With DFT-PBEsol, we obtain for the (001) surface of Rh4Ni (Immm) (13.2 Å film) a near-Fermi-level density of states (DOS, window half-width ≈ 0.2 eV) of 1.746 states/eV per atom.
With DFT-PBEsol, we obtain for the ZrTiSn (10-10) surface (P-62m) (6.4-Å-thick slab) a surface formation energy of 2.1 J/m2.
With DFT-PBEsol, we obtain for Y₄Ni₃Bi₈ (P-4m2) a near-Fermi-level density of states (DOS, window half-width ≈ 0.4 eV) of 0.578 states/eV per atom.
Calculations on a (11-20) film of BaNiF₆ (approximately 11 Å thick, with Br on the outermost F sites) with HSE12 (remark: doubtful: the run may have ended in a false, metastable or unconverged electronic or spin state) yield a largest local spin magnetic moment μ_spin of 1.869 Bohr magnetons.
Calculations on a Pb-for-Ag substitution in AgNO₃ (P2₁2₁2) (substituted fraction x = 1/8) with DFT (r2SCAN) yield an energy of substitution of -0.3 eV.
Calculations on a neutral Au vacancy in KTlAu₂Te₂ (P-3m1) (simulation box of 24 atoms) with DFT-PBEsol yield a near-Fermi-level density of states (DOS, window half-width ≈ 0.4 eV) of 0.186 states/eV per atom.
Calculations on Ta substituting for Zr (site 1 of 2) in HfZrMoN3 (P-6m2) (1 in 8) with DFT-PBEsol yield an energy of substitution of 1.0 eV.
Calculations on V₃C (Pnma) with SOGGA (remark: doubtful: it includes the strain energy of another functional's geometry) yield a formation enthalpy of -0.4 eV per atom.
With hybrid DFT (HSE06), we obtain for RbKGe₂H₆ (Pm) a mean nearest-neighbour (NN) distance of potassium for a coordination number of 9 of 2.977 Å and a mean nearest-neighbour (NN) distance of rubidium for a coordination number of 9 of 3.011 Å.
With r²SCAN+rVV10, we obtain for a Ni-for-Pb substitution in clausthalite (PbSe) (substituted fraction x = 1/16) (remark: doubtful: it includes the strain energy of another functional's geometry) an energy of substitution of 1.9 eV.
Calculations on a neutral As vacancy (site 4 of 8) in In7AlAs8 (R3m) (48-atom cell) with Hartree-Fock (remark: doubtful) yield a total magnetization of the cell of 1 Bohr magnetons.
With DFT (r2SCAN), we obtain for neutral antisite Pt on the Cu sublattice in NbPt₅Cu₂ (C2/m) (relative to the pure elements, supercell of 32 atoms) a ΔEf of 0.5 eV.
Calculations on KCaSbI₆ (P312) with DFT-PBEsol yield a G_Hill of 3.72 GPa, a VRH Young's modulus of 9.97 GPa, an elastic constant C11 of 20.60 GPa, an elastic constant C12 of 11.99 GPa and an elastic constant C13 of 7.17 GPa.
With EAM (force field), we obtain for the (110) surface of W2PtPd3 (Pmm2) (6.8 Å film) a surface formation energy of 1.8 J/m2.
With mBEEF, we obtain for a Pd-for-Pt substitution in ZrPtIn₅ (P4/mmm) (substituted fraction x = 1/4) (remark: doubtful: it includes the strain energy of another functional's geometry) an energy of substitution of 0.1 eV.
With PET-OMat-S (machine-learned potential), we obtain for the MnFeCoNi (11-20) surface (P3m1) (6.1-Å-thick slab) a surface formation energy of 2.5 J/m2.
With r²SCAN+rVV10, we obtain for a Sc-for-Sn substitution in Cu₂ZnSnS₄ (I-42m) (substituted fraction x = 1/5) an energy of substitution of -3.2 eV.
Calculations on the SrSnS₂ (010) surface (P2₁/m) (10.4-Å-thick slab) with DFT-PBEsol yield a mean nearest-neighbour distance of 2.717 Å, a film thickness measured between the outermost atomic centers of 8.165 Å and a minimum nearest-neighbour distance of 2.453 Å.
Calculations on IrRhZnSi (F-43m) with AM05 yield a near-Fermi-level density of states (DOS, window half-width ≈ 0.4 eV) of 0.459 states/eV per atom.
Calculations on a neutral Fe vacancy in HfFe₂Ge (Fm-3m) (simulation box of 32 atoms) with r²SCAN+rVV10 (remark: doubtful: the moment doesn't fit the electron count, so bands are partly filled on this k-mesh) yield a total magnetization of the cell of 24.37 Bohr magnetons and a largest local spin magnetic moment μ_spin of 2.502 Bohr magnetons.
Calculations on an Ag-for-Cu substitution in AuCu₃ (P6₃/mmc) (substituted fraction x = 1/18) with DFT (r2SCAN) yield an a-axis length of 5.322 Å, a c of 4.350 Å, an average distance from the dopant site to its 12 nearest neighbors of 2.702 Å and an atomic volume change ΔΩ/Ω0 of 2.000 %.
Calculations on the ordered Sb₂Se₁.₅Te₁.₅ (001) surface (Immm) (10.8-Å-thick slab) with DFT-PBEsol (remark: doubtful) yield a near-Fermi-level density of states (DOS, window half-width ≈ 0.2 eV) of 0.424 states/eV per atom.
Calculations on TiSi₂ (P2₁/m) with DFT-PBEsol yield a θD from the mean sound velocity of 721.0 K. When TiSi2 (Fddd) is measured, the Debye temperature is 662 K (single crystal, calorimetric, T^3 term of the specific heat).
Calculations on Si substituting for P in Na3InP2O8 (C2/m) (1 in 8) with hybrid DFT (HSE06) yield an a-axis length of 8.717 Å, a b lattice parameter of 5.502 Å, a c of 7.036 Å, an average distance from the dopant site to its 4 nearest neighbors of 1.627 Å and an atomic volume change ΔΩ/Ω0 of 0.675 %.
With DFT (r2SCAN), we obtain for a N-for-O substitution (next to 2 H) in H₂FePO₅ (C2/c) (3.33% N doping) (remark: not the ground state; doubtful: the cell isn't fully relaxed) a total magnetization of the cell of 29 Bohr magnetons and a largest local spin magnetic moment μ_spin of 4.070 Bohr magnetons.
With DFT (r2SCAN), we obtain for Cu4Si2Te5Se (P1) a formation enthalpy of -0.1 eV per atom.
With DFT-PBEsol, we obtain for Si₄CSn₃ (P-4m2) a V/N of 22 Å³ per atom.
Calculations on Mg₂Pb₂S₃Se (Pm) with WC yield a theoretical maximum gap around the Fermi energy of 0.708 eV and a theoretical ε(lowest unoccupied) − ε(highest occupied) of 0.708 eV.
With r²SCAN+D3(BJ)-ATM+SOC, we obtain for Ge substituting for Al (4-fold site) in Sr2Ag4ZnAl3 (P-4m2) (1 in 12) a near-Fermi-level density of states (DOS, window half-width ≈ 0.4 eV) of 0.481 states/eV per atom.
Calculations on the perovskite SrIrO₃ (001) surface (5.5-Å-thick slab) with DFT-PBEsol yield a work function φ of 4.3 eV. Experimentally, SrIrO3 (orthorhombic perovskite, Pnma) has a work function of 5.3 eV (film, XPS secondary electron cut-off).
Calculations on a Sn-for-Cr substitution (site 1 of 2) in MnCr₂TiSe₆ (R3) (substituted fraction x = 1/6) with DFT-PBEsol yield an energy of substitution of 1.0 eV.
Calculations on a sheet of NbW2S3Te3 (Cm) (2 layers) with rVV10 yield a theoretical electronic band gap of 0.0 eV.